First-principles data

Within hybrid DFT (HSE06), AuKH3 (I4/mmm, no. 139) is found to have a calculated VBM–CBM gap of 2.45 eV.

In the lab, HgYCsSe3 (Cmcm) shows an optical gap of 2.54 eV (orthorhombic, single crystal, (001) face). HgYCsSe3 (Cmcm, no. 63) was studied in G0W0 with spin-orbit coupling, where its calculated VBM–CBM gap equals 2.72 eV.

Within hybrid DFT (HSE06), FeCuK2F6 (I4/mmm, no. 139) is found to have a calculated VBM–CBM gap of 0.00 eV.

Within an optimally tuned hybrid with spin-orbit coupling, Cs2PbHgF6 (R-3) is found to have a calculated VBM–CBM gap of 5.00 eV.

CsNbCl6 (F-43m) was studied in r²SCAN+rVV10, where its calculated VBM–CBM gap equals 2.49 eV.

Within hybrid DFT (HSE06), PdFeKF6 (P4mm, no. 99) is found to have a calculated VBM–CBM gap of 1.68 eV.

PbAgI3 (R-3, no. 148) was studied in r²SCAN+rVV10, where its calculated VBM–CBM gap equals 2.42 eV.

Within hybrid DFT (HSE06), Ba2(CN2)Cl2 (C2/m) is found to have a calculated VBM–CBM gap of 5.20 eV.

Sc2Mg5TiNi2 (P4/mmm) was studied in DFT (PBE), where its calculated VBM–CBM gap equals 0.00 eV.

Within r²SCAN+rVV10, Ac5SbSe4 (R-3m, no. 166) is found to have a calculated VBM–CBM gap of 0.00 eV.

As measured, MgSiAs2 (I-42d) has a band gap of 1.83 eV. Within r²SCAN+rVV10, chalcopyrite MgSiAs2 (I-42d) is found to have a calculated VBM–CBM gap of 1.45 eV.

Within r²SCAN+rVV10, KCu3O4 (P4/mmm) is found to have a calculated VBM–CBM gap of 0.54 eV.

Within r²SCAN+U, AuMn2Rb3F12 (Pmm2, no. 25) is found to have a calculated VBM–CBM gap of 0.38 eV.

Within r²SCAN+U+rVV10, WVCl6 (P2/m, no. 10) is found to have a calculated VBM–CBM gap of 1.03 eV.

Within PBE0, ScLiCs2Cl6 (Fm-3m, no. 225) is found to have a calculated VBM–CBM gap of 6.18 eV.

Within hybrid DFT (HSE06), NH4H2PO2 (Cmme) is found to have a calculated VBM–CBM gap of 6.66 eV.